Computed values

Ag₄SiO₄ (space group P4₂/n) / hybrid DFT (HSE06) / 300 K lattice thermal conductivity (LTC) along a from the Peierls–Boltzmann equation using HSE06: 1.37 W/m·K / κL along b at 300 K (BTE, HSE06): 1.37 W/m·K / HSE06 κph(300 K) along the crystallographic c axis from the Peierls–Boltzmann equation: 1.07 W/m·K / phonon mean free path at which the normalized cumulative κL reaches 0.5 (BTE with HSE06, T = 300 K): 13.1 nm / Tr(κL)/3 of the isotope-pure crystal at 300 K from the phonon Boltzmann equation with HSE06: 1.27 W/m·K / HSE06-BTE ratio of four-phonon to total scattering for heat-conducting modes at T = 300 K: 20.5 %
chalcopyrite ZnSnP2 (space group I-42d) / hybrid DFT (HSE06) / 300 K lattice thermal conductivity (LTC) along a from the Peierls–Boltzmann equation using HSE06: 37.13 W/m·K / κL along b at 300 K (BTE, HSE06): 37.13 W/m·K / HSE06 κph(300 K) along the crystallographic c axis from the Peierls–Boltzmann equation: 39.16 W/m·K / phonon mean free path at which the normalized cumulative κL reaches 0.5 (BTE with HSE06, T = 300 K): 435.3 nm / Tr(κL)/3 of the isotope-pure crystal at 300 K from the phonon Boltzmann equation with HSE06: 42.61 W/m·K / HSE06-BTE ratio of four-phonon to total scattering for heat-conducting modes at T = 300 K: 13.0 % [experimental value: thermal conductivity 4.2 W/(m K) (polycrystal, 300 K, flash thermal diffusivity)]
α-SrSiO3 (space group C2/c) / hybrid DFT (HSE06) / 300 K lattice thermal conductivity (LTC) along a from the Peierls–Boltzmann equation using HSE06: 2.16 W/m·K / κL along b at 300 K (BTE, HSE06): 2.06 W/m·K / HSE06 κph(300 K) along the crystallographic c axis from the Peierls–Boltzmann equation: 2.69 W/m·K / phonon mean free path at which the normalized cumulative κL reaches 0.5 (BTE with HSE06, T = 300 K): 24.1 nm / Tr(κL)/3 of the isotope-pure crystal at 300 K from the phonon Boltzmann equation with HSE06: 2.37 W/m·K / HSE06-BTE ratio of four-phonon to total scattering for heat-conducting modes at T = 300 K: 9.5 %
MgZn2S3 (space group Cmc21) / hybrid DFT (HSE06) / 300 K lattice thermal conductivity (LTC) along a from the Peierls–Boltzmann equation using HSE06: 14.44 W/m·K / κL along b at 300 K (BTE, HSE06): 15.37 W/m·K / HSE06 κph(300 K) along the crystallographic c axis from the Peierls–Boltzmann equation: 16.73 W/m·K / phonon mean free path at which the normalized cumulative κL reaches 0.5 (BTE with HSE06, T = 300 K): 288.1 nm / Tr(κL)/3 of the isotope-pure crystal at 300 K from the phonon Boltzmann equation with HSE06: 15.96 W/m·K / HSE06-BTE ratio of four-phonon to total scattering for heat-conducting modes at T = 300 K: 9.4 %